First-principles data

According to HISS, NiCuAl₂ (R3m, rhombohedral) has an average volume per atom of 12.8 Å³/atom.
At the r2SCAN+D3(BJ) level, POFCl₂ (P2₁/c, monoclinic) shows a calculated smallest direct gap of 5.919 eV.
According to GGA-PBEsol, BaSnSb₂O₈ (P3̄m1, trigonal) (remark: doubtful: two programs disagree under PBEsol) has a Δn (ne − no) of -0.091.
At the GGA-PBEsol level, NaGaSnO₄ (I4̄, tetragonal) (remark: without LO-TO splitting) shows a highest-frequency Γ mode without LO–TO splitting of 739 cm^-1.
At the SCAN+rVV10 level, Sr₂CuO₄ (I4/mmm, tetragonal) (under an applied pressure of 8 GPa) shows an average volume per atom of 12.2 Å³/atom.
At the N12 level, Na₂BaSrAs₂ (P4̄m2, tetragonal) (remark: doubtful) shows an ε(0) of 12.2.
At the r²SCAN level, B3 SrTe shows a calculated bandgap of 3.23 eV. Experimentally, SrTe (Fm-3m) has a smallest direct gap of 3.6 eV (optical spectroscopy).
According to rVV10, InGaAt₆ (C2, monoclinic) has a calculated bandgap of 0.24 eV.